First-principles data

tetragonal LuTaO4 in P-4m2, at 6 GPa; PBE0@PBE; calculated minimum vertical band gap 5.771 eV
trigonal Ge3Si3C2 in P3m1; PET-OMAD-S (machine-learned potential); ΔHf 0.93 eV/atom
trigonal Ge5S3Se7 in P3m1; rev-vdW-DF2; V/N 22.0 A^3/atom
rhombohedral BiScS3 in R3c, at 0.5 GPa; PET-OMAD-S (machine-learned potential); V/N 23.2 A^3/atom
rhombohedral NaInO2 in R-3m; HSE06@PBE; calculated minimum vertical band gap 3.341 eV [measured: band gap = 3.9 eV (rhombohedral delafossite, powder, diffuse reflectance spectroscopy)]
Sr2SnPbO6 in I4/m; PBEsol; ΔHf -2.06 eV/atom
cubic CaRuO3; PBE; theoretical density 5.228 g/cm^3; ⟨dNN⟩ 2.121 Å; cell length a 3.917 Å; average distance from the Ru site to its 6 nearest neighbors 1.958 Å
B2 CoAl, at 9 GPa; r2SCAN; near-Fermi-level density of states (DOS, window half-width ≈ 0.2 eV) 0.317 states/eV per atom; Fermi velocity averaged over the Fermi surface 3.150 10⁵ m/s; Tm 2770 K [measured: CoAl (Pm-3m) at ambient pressure: melting point = 1648 °C]
tetragonal Nb3NiZn in I4mm, -0.8% uniaxial strain along [100]; PBE; lattice parameter c 14.77 Å; theoretical density 8.390 g/cm^3; ⟨dNN⟩ 2.718 Å; minimum first-shell coordination distance d_min of Ni 2.653 Å; maximum distance from Ni to its first-shell neighbors 3.305 Å; mean strain normal to the load axis 0.301 %
trigonal InGa3Sb4 in P3m1, -3% biaxial strain in the (0001) plane; PBE; elastic strain energy 18.43 meV per atom; average in-plane stress (tensile positive) -3.250 GPa
monoclinic YScTa2O8 in P2, +2% uniaxial strain along [010], other dimensions held; PBEsol; elastic strain energy 2.418 meV per atom; stress along the uniaxial loading direction (positive for tension) 3.587 GPa
tetragonal Sr2AlTaO6 in P4/mmm, +2.4% shear strain between [001] and [100]; PBE (remark: doubtful); conduction-band effective mass 0.42 m₀